PET-OMat-S (machine-learned potential) run on Heusler MnCu2In finished: V/N = 14.8 Å3/atom; vs experiment: volume 15.02 Å³/atom (diffraction)
r²SCAN run on tetragonal LaCuAlSi2(100) surface (space group I-4m2), film 4.1 angstroms in thickness (remark: doubtful) finished: density of states within about 0.2 eV of the Fermi energy = 0.684 states/eV per atom
WC run on Rh4Pt5Zn (space group P4/mmm), (101) surface, 8.1 Å film (remark: doubtful: it includes the strain energy of another functional's geometry) finished: surface energy = 2.55 J m⁻²
HSE06 run on tetragonal TlHBr2(100) surface (space group I4/mcm), film 7.3 angstroms in thickness finished: E_vac − E_VBM = 6.65 eV
r²SCAN run on RuRhCoAl (space group P3m1) finished: V/N = 13.2 Å3/atom
LDA run on AgC4N3 (space group Cm), Co substituting for Ag, 1 in 4 finished: total magnetic moment per cell = 2 μ_B, maximum site-projected spin moment = 1.855 μ_B
HSE12s run on tetragonal V2MoAl (space group P42/mmc), Re-on-Mo substitution, site fraction 1/8 finished: density of states within about 0.4 eV of the Fermi energy = 0.704 states/eV per atom
HISS run on tetragonal Cu2CdSiS4(100) surface (space group I-42m), film 8.1 angstroms in thickness (remark: doubtful: it includes the strain energy of another functional's geometry) finished: surface energy = 0.94 J m⁻²
LDA run on CaAuCuGe2 (space group I-4m2), (100) surface, 6.3 Å film finished: density of states within about 0.2 eV of the Fermi energy = 0.404 states/eV per atom
HISS run on 1T-niobium ditelluride finished: density of states within about 0.4 eV of the Fermi energy = 0.487 states/eV per atom
r²SCAN run on trigonal TiPt3Si6(11-20) surface (space group P3m1), film 3.8 angstroms in thickness (remark: doubtful: the average over energy may be far from the value at the Fermi level itself, and can even change the other way) finished: density of states within about 0.2 eV of the Fermi energy = 0.413 states/eV per atom
r²SCAN run on monoclinic Ga5AlN6 (space group Pm), neutral missing N atom (site 6 of 6), 24-atom supercell, elemental reference states finished: defect formation enthalpy ΔHf = 3.90 eV
HSE06 run on HfTi2ZrO (space group P4/mmm) finished: density of states within about 0.4 eV of the Fermi energy = 0.551 states/eV per atom
HSE06 run on CoMg3In (space group P4/mmm) finished: formation energy per atom = 0.30 eV/atom
r2SCAN+D4 run on trigonal In3P2Sb (space group P3m1) finished: calculated HOMO-LUMO gap = 0.000 eV
LDA run on monoclinic PbGeSi16C2 (space group Cm) (remark: doubtful: it includes the strain energy of another functional's geometry) finished: excess enthalpy over a mechanical mixture of R3m GeSi8C and R3m PbSi8C = -4.354 meV atom⁻¹
PBEsol run on monoclinic WNi4 (space group C2/m) finished: V/N = 11.8 Å3/atom; vs experiment: WNi4 (I4/m): volume 11.67 Å³/atom (diffraction)
HSE06 run on orthorhombic Sc2Pt2Ga(100) surface (space group Immm), film 4.2 angstroms in thickness finished: calculated energy gap = 0.00 eV
r2SCAN+D3(BJ) run on monoclinic In8PAs3Sb4 (space group Cm), Ge-on-Sb substitution (site 2 of 4), site fraction 1/12 (remark: doubtful: it includes the strain energy of another functional's geometry) finished: energy of substitution = 0.72 eV
AM05 run on monoclinic YCuAl2 (space group C2/m), Ta-on-Y substitution (20-fold site), site fraction 1/9 finished: density of states within about 0.4 eV of the Fermi energy = 0.518 states/eV per atom
HSE06 run on Ga6AlP3As4 (space group Cm), neutral Al interstitial, 42-atom cell, from the pure elements (remark: doubtful: it includes the strain energy of another functional's geometry) finished: defect formation enthalpy ΔHf = 3.53 eV
PBEsol run on orthorhombic Y4BSe3 (space group Cmmm) finished: formation energy per atom = -1.53 eV/atom
r²SCAN run on orthorhombic Nb14RuPt (space group Cmmm) finished: cell length a = 6.554 Å, b-axis length = 9.310 Å, c-axis length = 9.153 Å
HSE06 run on trigonal Cd7HgS6Te2 (space group P3m1) finished: calculated largest spacing between adjacent energy levels near the Fermi level = 0.220 eV, calculated HOMO-LUMO gap = 0.220 eV
HSEsol run on orthorhombic MnBiSe2Br(010) surface (space group Pnma), film 8.0 angstroms in thickness (remark: not the ground state) finished: maximum site-projected spin moment = 4.582 μ_B
PBEsol+SOC run on orthorhombic manganese monoboride (MnB) (space group Cmcm) finished: density of states within about 0.4 eV of the Fermi energy = 0.622 states/eV per atom, maximum site-projected spin moment = 1.830 μ_B, maximum absolute m_orb over all atomic sites = 0.018 μ_B
MS0 run on monoclinic W5MoIr5Cu (space group Pm), Ta-on-W substitution (site 5 of 5), site fraction 1/10 (remark: doubtful: it includes the strain energy of another functional's geometry) finished: energy of substitution = -0.53 eV
r2SCAN+rVV10 run on CoCl3 (space group C2/m), Ir substituting for Co, 1 in 8 finished: energy of substitution = 0.75 eV
EAM (force field) run on CuAl2-type Ta2Ni (space group I4/mcm) finished: bulk modulus B0 = 164 GPa
HSE06 run on tetragonal Ag4Cu(001) surface (space group P4/nmm), film 19.1 angstroms in thickness finished: work function = 4.18 eV
MACE-MPA-0 (machine-learned potential) run on monoclinic SrCaSn2Te4 (space group P2/m), neutral Sn-on-Te antisite defect (next to 2 Ca, 3 Sn and 1 Sr), 32-atom supercell, elemental reference states finished: defect formation enthalpy ΔHf = 1.98 eV
HSE06 run on cubic vanadium (V) (space group Im-3m) finished: density of states within about 0.2 eV of the Fermi energy = 1.323 states/eV per atom, ⟨vF⟩ = 5.204 10⁵ m/s